Computed values

PBEsol predicts that 4H-ZnS (started as P63mc) has a V/N of 19.2 Å3/atom. In experiments on ZnS (P63mc), the volume is 19.81 Å³/atom (4-layer polytype, diffraction).
r²SCAN predicts that WMoNSi [Pmm2] (on the lattice of WMoCSi) has a density of states within about 0.2 eV of the Fermi energy of 0.423 states/eV per atom, an average band velocity magnitude at E_F of 4.193 10⁵ m/s, a free-carrier plasma energy averaged over all directions of 4.282 eV and a direction-averaged resistivity scaling figure of merit (ρ_0λ) of 13.10 10⁻¹⁶ Ω m².
PBEsol gives AlTiC2 [R-3m] a bulk modulus of 228 GPa.
PBEsol predicts that wurtzite AlN [P63mc] (-2% biaxial strain in the (0001) plane) has an a of 3.058 Å, a c of 5.055 Å, a density of 3.324 g/cm^3, an average nearest-neighbor distance of 1.874 Å, a d_min(N–first shell) of 1.874 Å and a longest N bond length in the first coordination shell of 1.900 Å. In experiments on unstrained AlN (P63mc), a = 3.112, c = 4.982 Å (300 K) and the density is 3.3 g/cm³ (ceramic, AlN > 97%).